First-principles data

| Crystal | Space group | Case | Method | Remark | Result | experiment |
|---|---|---|---|---|---|---|
| EuAgTeF | P4/nmm | - | r2SCAN | - | incompressibility 54 GPa | - |
| orthorhombic Al₆Ni₅ | Immm | - | PBEsol | - | ΘD (elastic) 538.6 K | - |
| SrPd2SnP | I4mm | - | MS2 | - | density of states within about 0.2 eV of the Fermi energy 0.437 states/eV per atom | - |
| Fe3Al | Fm-3m | +1.5% uniaxial strain along [110], other dimensions held | MS-B86bl | - | magnetic moment per atom 1.7 μB per atom | unstrained Fe3Al (Fm-3m): saturation moment per atom = 1.3 μB |
| monoclinic Ag₂HgSe₃SiTe | Cm | biaxially strained by +1.5% in the (010) plane, cell otherwise fixed | HSE06 | - | mean nearest-neighbour (NN) spacing 2.483 angstrom; min. Se–1NN distance 2.297 angstrom; largest Se–ligand distance in the first coordination shell 2.785 angstrom | - |
| Li7Al | P-1 | - | LDA | - | heat of formation -0.1 eV per atom | - |
| monoclinic Al₅NiRu₄ | C2/m | - | r2SCAN | - | heat of formation -0.8 eV per atom | - |
| UCo6Ge6 | P6/mmm | +2.4% uniaxial strain along [11-20], other dimensions held | PBEsol | - | spin polarization near the Fermi level 28.64 %; largest atomic spin magnetic moment 1.584 Bohr magnetons; strain energy 6.810 meV atom⁻¹; applied uniaxial stress (σ > 0 for tension) 6.603 GPa | - |
| rhombohedral GaO₆Y₃ | R3 | - | r²SCAN+D3(BJ)-ATM | - | me* 0.48 m_0 | - |
| orthorhombic InKTe | Cmcm | - | r²SCAN+rVV10 | doubtful: it includes the strain energy of another functional's geometry | heat of formation -0.8 eV per atom | - |
| rhombohedral La₄O₁₂Ti₃ | R3̄ | (112̄0) in-plane biaxial strain of -2% | HSE06 | - | calculated energy band gap 4.4 eV | unstrained La4O12Ti3 (R-3): band gap = 3.95 eV (powder, diffuse reflectance onset) |
| tetragonal Ge₃Li₄Sr | P4/mmm | - | LDA | doubtful: it includes the strain energy of another functional's geometry | heat of formation -0.3 eV per atom | - |
| trigonal FIrTe | P3m1 | - | HSE06+D3 | - | calculated minimum vertical band gap 2.542 eV; isotropic shear modulus μ (Hill approximation) 25.56 GPa; E_VRH 64.94 GPa; elastic stiffness constant C11 153.3 GPa; elastic stiffness constant C12 54.70 GPa; elastic stiffness constant C13 24.94 GPa | - |
| monoclinic Ag₂Al₅Cu₂Ir | Cm | - | HSE06 | - | mean atomic volume 16 Å3/atom | - |
| monoclinic AlTa₂W₅ | Pm | - | MACE-MPA-0 (machine-learned potential) | without LO-TO splitting | top zone-centre optical mode 268 cm⁻¹ | - |
| monoclinic InLa₄SbSe₂ | P2/m | - | PBEsol | - | mean atomic volume 30 Å3/atom | - |
| CuFeBi | P4/nmm | - | HISS | - | density of states within about 0.2 eV of the Fermi energy 0.214 states/eV per atom; spin polarization near the Fermi level 17.72 %; largest atomic spin magnetic moment 3.049 Bohr magnetons | - |
| Cs3RbIr2Cl2Br10 | Pmm2 | - | PBEsol | - | magnetic moment per atom 0.1 μB per atom | - |
| orthorhombic C₃H₂₀N₄O₁₀ | Fmm2 | - | rVV10 | without LO-TO splitting | top zone-centre optical mode 3397 cm⁻¹ | - |
| monoclinic As₅SY₆ | C2/m | - | PBEsol | - | heat of formation -1.7 eV per atom | - |
| rhombohedral In₄P₄SeZn | R3m | - | SevenNet-0 (machine-learned potential) | - | lowest ω_opt(Γ) (< 0 if imaginary) 38.72 cm⁻¹ | - |
| VMoB2 | Amm2 | - | PBEsol+DMFT | - | max. long-lived d moment (PM state) 0.142 Bohr magnetons; maximum instantaneous local moment of a d shell 1.763 Bohr magnetons; quasi-particle mass in units of the bare band mass 1.152 | - |
| Sb | Pm-3m | - | WC | - | mean atomic volume 29 Å3/atom | volume = 31.55 Å³/atom (diffraction) |
| orthorhombic Mo₂S₈TaZr | Pmm2 | (010) in-plane biaxial strain of +1% | r²SCAN+rVV10 | - | density of states within about 0.4 eV of the Fermi energy 0.483 states/eV per atom; strain energy 2.745 meV atom⁻¹; average in-plane stress (tensile positive) 2.324 GPa | - |
| orthorhombic barium metaniobate | Pmma | biaxially strained by +1.6% in the (010) plane, cell otherwise fixed | TPSSh | - | calculated minimum vertical band gap 3.372 eV | unstrained BaNb2O6 (C2221): band gap = 3.84 eV (powder, diffuse reflectance) |
| tetragonal CuFeIr₆ | P4/mmm | -2.4% uniaxial strain parallel to [110] | HSE06 | - | calculated energy band gap 0.0 eV | - |
| trigonal C₄HfTi₅ | P3m1 | at p = 8 GPa | HSE06 | - | density of states within about 0.2 eV of the Fermi energy 0.202 states/eV per atom | - |
| Ta8Ru3In | P4/mmm | - | r2SCAN | - | heat of formation -0.2 eV per atom | - |
| tetragonal molybdenum monoboride | I4₁/amd | -4.5% uniaxial strain parallel to [001] | LDA | - | density of states within about 0.2 eV of the Fermi energy 0.331 states/eV per atom | - |
| orthorhombic Bi₂Cs₂Ni | Cmcm | - | revTPSS | - | calculated minimum vertical band gap 0.247 eV | - |
| laitakarite (Bi4Se3) | R-3m | +2.4% uniaxial strain along [11-20] | HSE06+D3(BJ) | - | calculated energy band gap 0.0 eV | - |
| orthorhombic AgCu₄Pt₃ | Pmm2 | - | HSE06 | doubtful: it includes the strain energy of another functional's geometry | heat of formation -0.1 eV per atom | - |